Simulation summary

Within DFT (PBEsol), WMo3 [P4/mmm] is found to have a Drude plasma energy (mean over directions) of 7.967 eV, a Drude plasma energy (in the basal plane) of 8.066 eV, a Drude plasma energy (along c) of 7.764 eV, a resistivity times mean free path, ρλ (mean over directions) of 6.684 10⁻¹⁶ Ω m², a resistivity times mean free path, ρλ (in the basal plane) of 6.533 10⁻¹⁶ Ω m² and a resistivity times mean free path, ρλ (along c) of 7.007 10⁻¹⁶ Ω m². Within DFT (PBEsol), MgCuP [P63/mmc] (remark: doubtful) is found to have a Drude plasma energy (mean over directions) of 2.232 eV, a Drude plasma energy (in the basal plane) of 2.173 eV, a Drude plasma energy (along c) of 2.345 eV, a resistivity times mean free path, ρλ (mean over directions) of 51.20 10⁻¹⁶ Ω m², a resistivity times mean free path, ρλ (in the basal plane) of 54.27 10⁻¹⁶ Ω m² and a resistivity times mean free path, ρλ (along c) of 46.01 10⁻¹⁶ Ω m². Within DFT (PBEsol), In2Ni [I4/mcm] is found to have a Drude plasma energy (mean over directions) of 6.450 eV, a Drude plasma energy (in the basal plane) of 6.902 eV, a Drude plasma energy (along c) of 5.436 eV, a resistivity times mean free path, ρλ (mean over directions) of 10.46 10⁻¹⁶ Ω m², a resistivity times mean free path, ρλ (in the basal plane) of 9.606 10⁻¹⁶ Ω m² and a resistivity times mean free path, ρλ (along c) of 12.74 10⁻¹⁶ Ω m². rhombohedral antimony [R-3m] (+2% biaxial (0001) strain at constant perpendicular cell length) was studied in DFT (PBEsol), where its Drude plasma energy (mean over directions) equals 2.591 eV, its Drude plasma energy (in the basal plane) equals 2.822 eV, its Drude plasma energy (along c) equals 2.053 eV, its resistivity times mean free path, ρλ (mean over directions) equals 67.64 10⁻¹⁶ Ω m², its resistivity times mean free path, ρλ (in the basal plane) equals 59.77 10⁻¹⁶ Ω m² and its resistivity times mean free path, ρλ (along c) equals 91.82 10⁻¹⁶ Ω m². Within DFT (PBEsol), kotulskite (palladium monotelluride) [P63/mmc] (pressurized to 2 GPa) (remark: doubtful) is found to have a Drude plasma energy (mean over directions) of 5.969 eV and a Drude plasma energy (in the basal plane) of 5.462 eV. BaSi (barium monosilicide) [Cmcm] (at the lattice parameters of SrSi) was studied in DFT (r2SCAN), where its Drude plasma energy (mean over directions) equals 1.632 eV and its resistivity times mean free path, ρλ (mean over directions) equals 104.3 10⁻¹⁶ Ω m². Within DFT (PBEsol), AuAg2Sn [P3m1] is found to have a Drude plasma energy (mean over directions) of 8.232 eV, a Drude plasma energy (in the basal plane) of 8.587 eV, a Drude plasma energy (along c) of 7.471 eV, a resistivity times mean free path, ρλ (mean over directions) of 9.354 10⁻¹⁶ Ω m², a resistivity times mean free path, ρλ (in the basal plane) of 8.455 10⁻¹⁶ Ω m² and a resistivity times mean free path, ρλ (along c) of 11.88 10⁻¹⁶ Ω m². B2 IrAl was studied in optB86b-vdW, where its Drude plasma energy (mean over directions) equals 4.386 eV and its resistivity times mean free path, ρλ (mean over directions) equals 22.82 10⁻¹⁶ Ω m². Within DFT (PBE), fcc calcium (biaxially strained by +2% in the (111) plane) (remark: doubtful) is found to have a Drude plasma energy (mean over directions) of 4.543 eV and a Drude plasma energy (in the basal plane) of 4.786 eV. CsCl-type ruthenium monosilicide [Pm-3m] (uniaxial strain ∥ [110]: +1.5%, transverse dimensions constant) was studied in DFT (PBEsol), where its Drude plasma energy (mean over directions) equals 5.517 eV, its resistivity times mean free path, ρλ (mean over directions) equals 17.60 10⁻¹⁶ Ω m², its energy relative to the unstrained cell equals 3.329 meV/atom and its uniaxial stress, positive in tension equals 5.717 GPa. rock-salt TaC [Fm-3m] was studied in DFT (PBEsol), where its Drude plasma energy (mean over directions) equals 8.299 eV and its resistivity times mean free path, ρλ (mean over directions) equals 6.933 10⁻¹⁶ Ω m². Measurements on TaC (Fm-3m) find a plasma energy of 7.9 eV (fit to optical phase data). Within DFT (PBEsol), ScAuGe [P63mc] (pressurized to 2.5 GPa) is found to have a Drude plasma energy (mean over directions) of 1.589 eV, a Drude plasma energy (in the basal plane) of 1.752 eV, a Drude plasma energy (along c) of 1.198 eV, a resistivity times mean free path, ρλ (mean over directions) of 69.69 10⁻¹⁶ Ω m², a resistivity times mean free path, ρλ (in the basal plane) of 70.76 10⁻¹⁶ Ω m² and a resistivity times mean free path, ρλ (along c) of 67.64 10⁻¹⁶ Ω m².